Computed values

| crystal | symmetry | case | observed | functional | remark | result |
|---|---|---|---|---|---|---|
| SrGeTa2O8 | C2/m | - | - | PBEsol+U | doubtful | hole mass (harmonic mean over directions) 1.998 m_e |
| ordered Ca<sub>2</sub>Pd<sub>2</sub>Zn<sub>0.5</sub>Cd<sub>0.5</sub> | C2/m | - | - | optB86b-vdW | - | density of states within about 0.2 eV of the Fermi level 0.415 states/eV per atom |
| Si<sub>8</sub>TaW<sub>3</sub> | P4/mmm | - | - | HLE17 | - | calculated band gap 0.00 eV |
| Co<sub>4</sub>NbRh | F-43m | - | - | PBEsol | - | bulk modulus 242 GPa |
| ordered SrMnSn<sub>0.75</sub>Ge<sub>0.25</sub> | I4mm | - | - | LDA | not the ground state; doubtful: it includes the strain energy of another functional's geometry | formation energy -0.10 eV per atom |
| ordered AgGaTe<sub>0.5</sub>Se<sub>1.5</sub> | C2 | - | - | HSE06 | - | density 5.636 g/cm³; mean distance to the nearest neighbour 2.512 Å; lattice constant a 12.77 Å; lattice constant b 6.067 Å; lattice constant c 6.179 Å; β of the conventional cell 117.6 ° |
| ordered AgBr<sub>0.2</sub>I<sub>0.8</sub> | I4/mmm | biaxially strained by +2% in the (110) plane | - | DSH+SOC | - | calculated band gap 2.28 eV |
| C<sub>3</sub>TiVW | P3m1 | (10-10)-plane biaxial strain: +1%, cell clamped out of plane | - | TPSS | - | density of states within about 0.2 eV of the Fermi level 0.495 states/eV per atom |
| GeIn4STe6 | P-3m1 | on the lattice of GeSc4STe6 | - | rVV10 | without LO-TO splitting | highest zone-center phonon 180 cm⁻¹ |
| Cl<sub>3</sub>CoTl | P6<sub>3</sub>/mmc | biaxially strained by -1.6% in the (10-10) plane | - | PBEsol | - | lowest optical phonon at the zone centre (negative if imaginary) -143.8 cm⁻¹ |
| LaGe2NbO8 | I-4m2 | - | - | mBJ | doubtful | hole mass (harmonic mean over directions) 0.953 m_e |
| CuF<sub>6</sub>K<sub>2</sub>Na elpasolite | - | - | - | HSE06 | without LO-TO splitting | highest zone-center phonon 530 cm⁻¹ |
| Sr2CdH6 | Fm-3m | on the lattice of Ba2CdH6 | - | GW (G₀W₀@r2SCAN) | - | calculated band gap 2.82 eV |
| ordered Hg<sub>0.5</sub>Zn<sub>0.5</sub>Se<sub>0.75</sub>Te<sub>0.25</sub> | C2 | - | - | PET-MAD-S 1.6 (machine-learned potential) | - | formation energy -0.51 eV per atom |
| Ga<sub>2</sub>PtRh<sub>3</sub> | P-3m1 | - | - | PET-OMat-S (machine-learned potential) | - | formation energy -0.43 eV per atom |
| fluorite CaF<sub>2</sub> | - | uniaxial strain ε = -1.5% along [111] | unstrained CaF2 (Fm-3m): volume = 13.59 Å³/atom (diffraction) | PBEsol | - | volume 13.2 Å³ per atom |